Calculated properties

Within r2SCAN+rVV10, C₂H₈ClN₅O in P1̄, no. 2 (at 2 GPa) is found to have a volume of 8.4 Å³ per atom. In experiments on C2H8ClN5O (P-1) at ambient pressure, the volume is 9.67 Å³/atom (120 K, diffraction).
Zr3Pt4P4 in I-42m was studied in r2SCAN, where its elastic constant C13 equals 107.9 GPa, its elastic constant C33 equals 164.0 GPa, its elastic constant C44 equals 52.36 GPa, its Poisson's ratio (Hill average) equals 0.356, its longitudinal speed of sound in a polycrystal equals 4.463 km/s and its transverse speed of sound in a polycrystal equals 2.111 km/s.
ScIn3S6 in R32 (R32 order with 50% unlike pairs) was studied in r2SCAN, where its energy of formation equals -1.09 eV per atom.
A15 IrTi₃ was studied in r2SCAN, where its lattice constant a equals 4.996 Å, its density equals 8.944 g/cm³, its mean distance to the nearest neighbour equals 2.572 Å, its shortest distance from Ir to its first shell of neighbours equals 2.793 Å and its longest distance from Ir to its first shell of neighbours equals 2.793 Å. As measured, it has a = 5.007 Å (Cr3Si type (A15)).
Within PBEsol, D03 GaMn₃ in Fm3̄m, no. 225 (remark: not the ground state) is found to have an energy of formation of -0.01 eV per atom.
NaPrRuH6 in P4/nmm was studied in r2SCAN, where its largest spin moment on one atom equals 1.896 μB.
Within PET-OMat-S (machine-learned potential), Al₂Mg₃P₄ in C2/c, no. 15 is found to have a bulk modulus of 50 GPa.
Within r2SCAN, Fe₅Nb₄Zr in P4/mmm, no. 123 (at 6 GPa) is found to have a volume of 14.4 Å³ per atom.
Within PET-OMat-S (machine-learned potential), Mg₂SSe in I4̄2d, no. 122 is found to have an elastic constant C44 of 24.36 GPa, a Poisson's ratio (Hill average) of 0.347, a longitudinal speed of sound in a polycrystal of 5.196 km/s, a transverse speed of sound in a polycrystal of 2.512 km/s and an elastic Debye temperature of 287.7 K.
Ir₂Ta₃Ti₃ in R32, no. 155 was studied in PBEsol+DMFT, where its largest lasting moment of a d shell in the paramagnet equals 0.085 μB, its largest instantaneous moment of a d shell equals 1.600 μB and its mass enhancement of the quasiparticles equals 1.069.
Within r2SCAN+D3(BJ), MoReSe₈W₂ in Imm2, no. 44 is found to have an energy of formation of -0.53 eV per atom.
CSi in P3m1, no. 156 was studied in GFN1-xTB (tight binding), where its bulk modulus equals 201 GPa. In experiments on CSi (zinc blende (3C, beta), F-43m), the bulk modulus is 225 GPa (quoted earlier experiment).
Within r2SCAN, V2AlC MAX phase in P63/mmc (+2.25% biaxial strain in the (10-10) plane) is found to have a density of states within about 0.2 eV of the Fermi level of 0.567 states/eV per atom, an energy relative to the unstrained cell of 14.07 meV/atom and a mean in-plane stress, positive in tension of 8.174 GPa.
Within r2SCAN, Mn2Ga5 in P4/mbm (-3% biaxial strain in the (001) plane) is found to have a density of states within about 0.4 eV of the Fermi level of 0.335 states/eV per atom, a spin polarisation near the Fermi level of 7.93 %, a largest spin moment on one atom of 2.809 μB and a mean in-plane stress, positive in tension of -8.179 GPa. In experiments on unstrained Mn2Ga5 (P4/mbm), the ordered moment is 1.777 μB (for Mn, neutron diffraction).
Within PBEsol, CdKO₂Rb in I4mm, no. 107 (+3% biaxial strain in the (001) plane, other dimensions held) is found to have a hole mass (harmonic mean over directions) of 2.220 m_e, a median energy of the optical transitions of 5.433 eV, an energy relative to the unstrained cell of 5.729 meV/atom and a mean in-plane stress, positive in tension of 1.382 GPa.
Fe₃GaN in Cmcm, no. 63 (+1.5% biaxial strain in the (001) plane, other dimensions held) was studied in PET-OMat-S (machine-learned potential), where its energy relative to the unstrained cell equals 5.135 meV/atom and its mean in-plane stress, positive in tension equals 4.812 GPa.